{"compound": "TlPbI3", "space_group": "Cmcm", "system": "+1.5% shear strain between [001] and [100]", "method": "GGA-PBEsol", "mean electron effective mass [electron masses]": 0.35}
{"compound": "cubic Laves phase Be2Ti", "system": "at 9 GPa", "method": "GGA-PBEsol", "density of states within about 0.2 eV of the Fermi level [states/eV per atom]": 0.531, "spin polarisation near the Fermi level [%]": -3.97, "largest spin moment on one atom [μB]": 0.598}
{"compound": "SnSi3O8", "space_group": "C2/m", "method": "SCAN", "remark": "doubtful: it includes the strain energy of another functional's geometry", "formation energy [eV per atom]": -2.58}
{"compound": "c-BP", "system": "+2.4% biaxial strain in the (110) plane, other dimensions held", "method": "PBE0", "calculated smallest direct gap [eV]": 4.587, "observed": "BP (F-43m): smallest direct gap 4.25 eV (film, photo- and electroreflectance)"}
{"compound": "Te2MoO9", "space_group": "P-3m1", "method": "GGA-PBE", "volume [Å³ per atom]": 13.8}
{"compound": "Nb2WMoS8", "space_group": "P3m1", "method": "LDA", "remark": "doubtful", "density of states within about 0.4 eV of the Fermi level [states/eV per atom]": 0.352}
{"compound": "Bi2CoNiO6", "space_group": "P4mm", "system": "+2% uniaxial strain along [001], other dimensions held", "method": "rev-vdW-DF2", "density of states within about 0.2 eV of the Fermi level [states/eV per atom]": 0.471, "spin polarisation near the Fermi level [%]": -41.85, "largest spin moment on one atom [μB]": 0.760, "energy relative to the unstrained cell [meV/atom]": 1.350, "uniaxial stress, positive in tension [GPa]": 2.182}
{"compound": "NaMnO2", "space_group": "P-1", "system": "-2.4% biaxial strain in the (001) plane", "method": "GGA-PBEsol", "volume [Å³ per atom]": 10.4, "observed": "unstrained NaMnO2 (C2/m): volume 10.70 Å³/atom (diffraction)"}
{"compound": "YScAl2O6", "space_group": "P-3m1", "method": "r²SCAN", "mean electron effective mass [electron masses]": 0.43}
{"compound": "Pd3Co2NiSi3", "space_group": "Pm", "method": "vdW-DF-C09", "density of states within about 0.2 eV of the Fermi level [states/eV per atom]": 0.696, "spin polarisation near the Fermi level [%]": -20.02, "largest spin moment on one atom [μB]": 0.422}
{"compound": "rhombohedral Ni3S2", "method": "PET-MAD-S 1.6 (machine-learned potential)", "volume [Å³ per atom]": 13.1, "observed": "volume 13.60 Å³/atom (diffraction)"}
{"compound": "Y2In3GaP6", "space_group": "Pmm2", "system": "at 4 GPa", "method": "PET-MAD-S 1.6 (machine-learned potential)", "volume [Å³ per atom]": 20.3}
{"compound": "PbOS", "space_group": "P4/nmm", "method": "r2SCAN+rVV10", "volume [Å³ per atom]": 17.3}
{"compound": "ordered Sn0.5Si0.5O2", "space_group": "P2_1", "system": "+1.5% uniaxial strain along [010]", "method": "GGA-PBE", "longest distance from O to its first shell of neighbours [Å]": 1.997}
{"compound": "Sn2CSi", "space_group": "R3m", "system": "-0.5% biaxial strain in the (0001) plane", "method": "GGA-PBE", "lattice constant a [Å]": 3.901, "lattice constant c [Å]": 19.75, "density [g/cm³]": 5.311, "mean distance to the nearest neighbour [Å]": 2.168, "shortest distance from Si to its first shell of neighbours [Å]": 1.897, "longest distance from Si to its first shell of neighbours [Å]": 1.897}
{"compound": "HfSn2SiO8", "space_group": "Pmmm", "system": "-1% biaxial strain in the (001) plane", "method": "GGA-PBEsol", "mean electron effective mass [electron masses]": 0.30}